Simulation summary

According to DFT (PBEsol), tetragonal Ru2Co11NiZn2 (I4/mmm, No. 139) (ε_biax = +2% in the (001) plane) has a V/N of 11.1 Å^3/atom.

At the DFT (PBEsol) level, hexagonal tricobalt nitride (Co3N) (P6322, No. 182) (spin-paired calculation) shows a V/N of 9.1 Å^3/atom.

According to r2SCAN+D3(BJ), alpha-arsenic telluride (C2/m, No. 12) (+3% uniaxial strain parallel to [001]) has a V/N of 29.6 Å^3/atom. In experiments on unstrained As2Te3 (C2/m), the volume is 28.35 Å³/atom (300 K, diffraction).

According to r2SCAN meta-GGA, rhombohedral SrBi2HfO6 (R3, No. 146) has a V/N of 15.6 Å^3/atom.

At the r2SCAN meta-GGA level, monoclinic Bi2GaS4Cl (C2/m, No. 12) (pressure: 1.5 GPa) shows a V/N of 22.3 Å^3/atom.

According to HSE06 hybrid DFT, tetragonal silver gallium sulfide (ε_biax = -0.8% in the (110) plane) has a V/N of 21.5 Å^3/atom. In the lab, unstrained AgGaS2 (I-42d) shows a volume of 21.30 Å³/atom (diffraction).

At the AM05 level, hafnon (hafnium silicate) (-1% uniaxial strain parallel to [001]) shows a V/N of 10.7 Å^3/atom. Measurements on unstrained HfSiO4 (I41/amd) find a volume of 10.73 Å³/atom (diffraction).

At the PET-OMat-S (machine-learned potential) level, tetragonal Fe2NiB (I-4, No. 82) (-0.5% uniaxial strain parallel to [001]) shows a V/N of 9.5 Å^3/atom.

According to DFT (PBEsol), TaMnIr6 (P4/mmm) has a V/N of 14.1 Å^3/atom.

At the DFT-LDA level, hexagonal V4AuAlSi2 (P-6m2, No. 187) shows a V/N of 14.6 Å^3/atom.

At the DFT (PBEsol) level, La2AsSb (R-3m) shows a V/N of 30.9 Å^3/atom.

According to HSE06 hybrid DFT, rhombohedral InGaMgSe4 (R3m, No. 160) has a V/N of 26.0 Å^3/atom.

At the r2SCAN meta-GGA level, tetragonal MoCoSi (P4/nmm, No. 129) shows a V/N of 12.5 Å^3/atom.

At the HISS level, orthorhombic BaAg2ZnSi (Imm2, No. 44) shows a V/N of 23.0 Å^3/atom.

At the PET-OMat-S (machine-learned potential) level, trigonal AuNiIn2 (P3m1, No. 156) shows a V/N of 20.1 Å^3/atom.

According to r2SCAN meta-GGA, rhombohedral NiAu2AgIn2 (R3m, No. 160) has a V/N of 20.5 Å^3/atom.

According to MACE-MPA-0 (machine-learned potential), orthorhombic PtCu5Al6 (Cmmm, No. 65) (remark: doubtful: it relaxed to a cell whose proportions differ from the given one's by over 8%) has a V/N of 13.5 Å^3/atom.

According to DFT (PBEsol), monoclinic Ta3NbO10 (Cm, No. 8) (ε_biax = -0.8% in the (001) plane) has a V/N of 13.7 Å^3/atom.

At the DFT (PBEsol) level, tetragonal Sc2ZnSb4 (P-4m2, No. 115) (ε_biax = +0.8% in the (001) plane) shows a V/N of 23.5 Å^3/atom.

At the MACE-MPA-0 (machine-learned potential) level, AgCu7 (Fm-3m) shows a V/N of 12.9 Å^3/atom.

At the PET-MAD-S 1.6+D3(BJ) (machine-learned potential) level, TeAsCl (P3m1) shows a V/N of 26.7 Å^3/atom.

According to DFT-LDA, cubic lead titanate (Pm-3m, No. 221) has a V/N of 11.8 Å^3/atom. In experiments on PbTiO3 (P4mm), the volume is 12.66 Å³/atom (90 K, diffraction).

At the DFT (PBE) level, orthorhombic Ti3RuFe2Ge3 (Ima2, No. 46) shows a V/N of 14.1 Å^3/atom.

At the DFT (PBEsol) level, zircon-type yttrium orthovanadate (ε_biax = +1% in the (100) plane) shows a V/N of 13.3 Å^3/atom. In experiments on unstrained YVO4 (I41/amd), the volume is 13.28 Å³/atom (diffraction).

At the DFT (PBEsol) level, rhombohedral Ru4GaGe3 (R3, No. 146) shows a V/N of 14.0 Å^3/atom.

At the DFT (PBEsol) level, AlB2-type molybdenum diboride (-0.5% uniaxial strain parallel to [1-100]) shows a V/N of 8.6 Å^3/atom. Experiment gives unstrained MoB2 (P6/mmm) a volume of 8.27 Å³/atom (diffraction).

According to PET-OMAD-S (machine-learned potential), tetragonal Ti5Al11 (P4mm, No. 99) has a V/N of 15.5 Å^3/atom.

At the r2SCAN meta-GGA level, anhydrous phase B (Mg14Si5O24) (ε_biax = +2% in the (001) plane) shows a V/N of 10.0 Å^3/atom. Experimentally, unstrained Mg14Si5O24 (Pbam) has a volume of 9.72 Å³/atom (diffraction).

At the DFT (PBEsol) level, trigonal In3AsSb2 (P-3m1, No. 164) (+0.8% uniaxial strain parallel to [0001]) shows a V/N of 25.9 Å^3/atom.

At the GFN1-xTB (tight binding) level, rhombohedral CSi5 (R32, No. 155) shows a V/N of 17.6 Å^3/atom.

According to r2SCAN meta-GGA, trigonal Pt2Al3 (P-3m1, No. 164) has a V/N of 15.9 Å^3/atom.

According to PET-OMat-S (machine-learned potential), cubic SrPd5 (F-43m, No. 216) has a V/N of 18.5 Å^3/atom. Experiment gives SrPd5 (P6/mmm) a volume of 18.66 Å³/atom (diffraction).